Computed values

Calculations on cubic perovskite BaMoO3 (+1% [001] uniaxial strain, lateral dimensions fixed) with HSE12s (remark: without LO-TO splitting) yield a highest zone-center phonon frequency of 545 cm-1.
With r²SCAN, we obtain for ordered CsCaAs0.5P0.5 (No. 99) (remark: doubtful: two programs disagree under PBEsol) a hole mass (harmonic mean over directions) of 1.204 m_e.
Calculations on O4ScY (No. 8) with HSE06 yield a shortest distance from Y to its first shell of neighbours of 2.203 Å and a longest distance from Y to its first shell of neighbours of 2.373 Å.
With HSE06, we obtain for Au5Sr (No. 216) a volume of 20.6 Å³/atom. Measurements on Au5Sr (P6/mmm) find a volume of 21.10 Å³/atom (diffraction).
With BEEF-vdW, we obtain for CaAg3Zn2 (P6/mmm) a calculated band gap of 0.00 eV.
With r²SCAN+D3(BJ), we obtain for S6Sn2Te (No. 162) a hole mass (harmonic mean over directions) of 1.475 m_e.
Calculations on LaRhSc (No. 129) with HSE12 yield a calculated band gap of 0.00 eV.
With HSE06, we obtain for CSc6Sn2 (No. 225) a formation energy of -0.69 eV/atom.
With PBEsol, we obtain for N4Sc2SnZn (No. 6) an elastic Debye temperature of 431.1 K.
With MACE-MPA-0 (machine-learned potential), we obtain for SrTiO3 (R-3c) a volume of 12.2 Å³/atom. When SrTiO3 (Pm-3m) is measured, the volume is 11.91 Å³/atom (diffraction).
Calculations on CdPb3Te4 (No. 123) with PBEsol yield a volume of 31.9 Å³/atom.
With rMS-RPBEl, we obtain for Mg6NiPtPd4 (I4/mmm) (+1.6% uniaxial strain along [001]) a density of states within about 0.4 eV of the Fermi level of 0.287 states/eV per atom.
Calculations on CsGaSbH (P3m1) with PBEsol yield a formation energy of -0.35 eV/atom.
With mBEEF, we obtain for ordered PbGe1.5Si1.5 (No. 38) a density of states within about 0.4 eV of the Fermi level of 0.042 states/eV per atom.
Calculations on ZrVNbN3 (P3m1) with r²SCAN (remark: without LO-TO splitting) yield a highest zone-center phonon frequency of 554 cm-1.
Calculations on ordered MgS0.5Te0.5 (No. 156) with SevenNet-l3i5+D3(BJ) (machine-learned potential) yield an energy relative to the R3m structure of -4.75 meV/atom.
With TASK, we obtain for K2H6GeO6 (R-3) a calculated smallest direct gap of 6.699 eV.
Calculations on AlAsB3P3 (No. 25) with LDA yield a formation energy of -0.25 eV/atom.
With r²SCAN, we obtain for HRbS (No. 11) (remark: doubtful: two programs disagree under PBEsol) a lowest optical phonon at the zone centre (negative if imaginary) of 35.82 cm⁻¹.
With r²SCAN, we obtain for ordered Hf0.5Zr0.5GeO4 (No. 119) ((100) biaxial strain, ε = -0.8%) (remark: without LO-TO splitting) a highest zone-center phonon frequency of 931 cm-1.
Calculations on Au2CrIr (No. 123) with LDA (remark: doubtful: it includes the strain energy of another functional's geometry) yield an energy of mixing from CrIr3 and CrAu3 in the Pm-3m structure of 215.3 meV/atom.
With r²SCAN, we obtain for orthorhombic Bi2O5Si (No. 36) ((100) biaxial strain, ε = -0.5%) a longest distance from Si to its first shell of neighbours of 1.663 Å and a strain normal to the (100) plane of 0.343 %.
With PBEsol, we obtain for AgCsF6FrGa (No. 216) a mean electronic relative permittivity of 2.804, a long-wavelength refractive index (mean over directions) of 1.675 and a birefringence (extraordinary less ordinary index) of 0.000.
With TPSS, we obtain for VAu2 (I4/mmm) (remark: not the ground state) a net magnetic moment of 0.63 μB/atom.